zirconium titanate (ZrTiO4) (No. 65), +2.4% isotropic strain within the (001) plane; vdW-DF-cx; calculated energy band gap 2.1 eV [measured: unstrained ZrTiO4 (alloy, Pbcn): band gap = 3.65 eV (diffuse reflectance at room temperature)]
CuTaO3 (No. 167); PBEsol (remark: doubtful); direction-averaged hole mass m_h (harmonic mean) 2.165 m_e
Ge5SSeTe3 (No. 8), +2% uniaxial deformation along [010]; LDA; calculated lowest direct bandgap 0.422 eV
diantimony tritelluride (Sb2Te3), 2D form, uniaxial ΔL/L_0 = +1% along the in-plane direction orthogonal to a shortest lattice vector; PET-OMAD-S (machine-learned potential); energy relative to the unstrained structure 0.164 meV/atom; σ_2D (uniaxial, tensile positive) 0.121 N/m
NaLaScNbO6 (No. 12), uniaxial ε_[100] = +3%, ε_⊥ = 0; r2SCAN; average nearest-neighbor distance ⟨d_NN⟩ 2.103 Å; minimum first-shell coordination distance d_min of Sc 2.082 Å; first-shell Sc bond distance (max.) 2.165 Å
HgZnS2 (No. 156), +1.6% isotropic strain within the (0001) plane; PBE0@PBE; calculated lowest direct bandgap 1.984 eV
ZrNbMo2 (No. 10); PBE (remark: doubtful); Fermi-surface average of v_F 4.562 10⁵ m/s
Cs2CuAlBr6 (No. 225); PBE+D4+U; effective mass of electrons 0.20 m_e